Compound	Symmetry	System	Theory	Remark	Compression modulus [GPa]	observed
Fe3Ti2Y	#123	-	PET-OMat-S (machine-learned potential)	-	136	-
ordered CdS0.2Se0.6Te0.2	#44	-	DFT (PBEsol)	-	51	-
ZnSc2GeO6	#148	-	DFT (PBEsol)	-	153	-
SrPt2SiAl	#119	-	HSE03	-	97	-
NiPtIrTa	#119	-	MACE-MPA-0 (machine-learned potential)	-	280	-
BiCs2OF5	#107	-	DFT (PBEsol)	-	11	-
Mo9Ti2Ta	#71	-	DFT (PBEsol)	-	246	-
Mg2Cd3ZnSe6	P-4m2	-	DFT (PBEsol)	-	52	-
otavite (cadmium carbonate)	-	at 3 GPa	r2SCAN meta-GGA	-	121	CdCO3 (R-3c): bulk modulus 98 GPa (powder, 295 K, X-ray P-V data to 7.3 GPa)
SnLi2Rb2O4	#12	-	DFT (PBEsol)	-	70	-
RhCaGe3	#107	-	DFT (PBEsol)	-	94	-
ZnZr4C2Sb	#187	-	DFT (PBEsol)	-	128	-
Cu4PdHf	#216	-	DFT (PBEsol)	-	180	-
GaCr2B	#194	-	HSE06 hybrid DFT	-	202	-
Zr6ZnSn	Pm-3	-	DFT (PBEsol)	-	108	-
CoPtMn	Imm2	-	DFT (PBEsol)	doubtful	188	-
GaRuAl	#63	-	MACE-MPA-0 (machine-learned potential)	-	159	-
La3Sn	I4/mmm	-	PET-OMAD-S (machine-learned potential)	-	44	-
ordered MgGeAs0.5P1.5	#5	-	DFT (PBEsol)	-	66	-
CuZr2B2	#65	-	DFT (PBEsol)	-	170	-
Rb2TeF4Br2	I4/mmm	-	vdW-DF3-opt2	-	17	-
Ca2PtAu5Al4	Cmmm	-	PET-OMAD-S (machine-learned potential)	-	104	-
LaAu2ZnAl	I-4m2	-	DFT (PBEsol)	-	101	-
VTiZrO	#71	-	DFT (PBEsol)	-	171	-